Simulation summary

- KNa2BiBr6 (#146): r2SCAN+D3(BJ)-ATM calculated band gap 4.0 eV
- In5Ga2Sb3As4 (#160), under uniaxial strain of -1.2% in the [0001] direction: r²SCAN lattice constant a 4.385 Å, lattice constant c 74.25 Å, density 5.555 g/cm³, mean distance to the nearest neighbour 2.625 Å, shortest distance from In to its first shell of neighbours 2.621 Å, longest distance from In to its first shell of neighbours 2.810 Å
- LaRu2SiAs (#107), biaxial ε∥ = -1%, (001) plane: PBEsol density of states within about 0.2 eV of the Fermi level 0.472 states/eV per atom, energy relative to the unstrained cell 3.590 meV/atom, mean in-plane stress, positive in tension -3.145 GPa
- MgZn2In2Se6 (#1), biaxial ε∥ = -2%, (100) plane: revPBE0 calculated band gap 2.6 eV
- TiWRu2 (#63): PBEsol elastic Debye temperature 372.1 K
- AlPS3Se (P1): PET-OMat-S+D3(BJ) (machine-learned potential) lowest optical phonon at the zone centre (negative if imaginary) 79.67 cm⁻¹
- Si4C3Ge (#25), biaxial ε∥ = +2%, (001) plane: PBEsol calculated band gap 0.0 eV
- AuAgCl6 (P312): r2SCAN+SOC (remark: doubtful: the gap is so narrow that the bands may be inverted) mean electron effective mass 1.08 m_e
- zinc-blende Si0.5Ge0.5: GFN1-xTB (tight binding) (remark: without LO-TO splitting) highest zone-center phonon frequency 332 cm-1; vs lab value: Si0.5Ge0.5 (diamond-type random alloy, Fd-3m): highest zone-centre phonon 490 cm⁻¹ (film, 300 K, Raman scattering)
- PbGe12Si3 (#156): PBEsol lowest optical phonon at the zone centre (negative if imaginary) 23.78 cm⁻¹
- AlB2-type ScB2 (#191), biaxial ε∥ = -1.6%, (0001) plane: r²SCAN density of states within about 0.2 eV of the Fermi level 0.285 states/eV per atom, mean Fermi velocity 6.357 10⁵ m/s, energy relative to the unstrained cell 9.849 meV/atom, mean in-plane stress, positive in tension -9.148 GPa
- Fe2AlB2 MAB phase: PBEsol+DMFT largest lasting moment of a d shell in the paramagnet 0.727 μB, largest instantaneous moment of a d shell 1.795 μB, mass enhancement of the quasiparticles 2.224
- cubic double perovskite Sr2AlNbO6, under uniaxial strain of -0.8% in the [110] direction: PET-OMat-S (machine-learned potential) volume 12 Å³/atom
- SbO2At (#63): optB88-vdW (remark: doubtful: it relaxed to a cell whose proportions differ from the given one's by over 8%) density of states within about 0.2 eV of the Fermi level 0.593 states/eV per atom
- Li2Sr2PAs (#187): PET-OMat-S (machine-learned potential) (remark: without LO-TO splitting) highest zone-center phonon frequency 396 cm-1
- Y2Ti2GeSi (#99): PBEsol elastic constant C33 162.3 GPa, elastic constant C44 54.05 GPa, Drude plasma energy (mean over directions) 2.439 eV, Drude plasma energy (in the basal plane) 2.713 eV, Drude plasma energy (along c) 1.769 eV, resistivity times mean free path, ρλ (mean over directions) 18.84 10⁻¹⁶ Ω m²